First-principles data

| formula | symmetry | case | theory | atomic volume [A^3/atom] | measured |
|---|---|---|---|---|---|
| Sr2Ca2Sb2Se | I4/mmm, no. 139 | at 1 GPa | PET-OMAD-S (machine-learned potential) | 32.9 | - |
| strontium lanthanum tantalum oxide (Sr2LaTaO6) | C2/m, no. 12 | -3% biaxial strain in the (001) plane | r²SCAN | 14.8 | - |
| BaRhSbO6 | P-31c | - | MACE-MPA-0 (machine-learned potential) | 16.3 | - |
| Ni9Al2Si | P4/mmm | at 4.5 GPa | PBEsol | 10.5 | - |
| iron silicide (FeSi5) | I4/mcm, no. 140 | -1% biaxial strain in the (001) plane | MS-PBEl | 12.7 | - |
| iron silicide (FeSi2) | Cmce, no. 64 | -2% biaxial strain in the (010) plane | PBEsol | 11.8 | unstrained FeSi2 (Cmce): volume 12.54 Å³/atom (diffraction) |
| scandium bismuth oxide (Sc2Bi4O9) | C2/m, no. 12 | - | PBEsol | 16.0 | - |
| ordered In0.375Ga0.5Al0.125As | Pm, no. 6 | - | r²SCAN | 24.9 | - |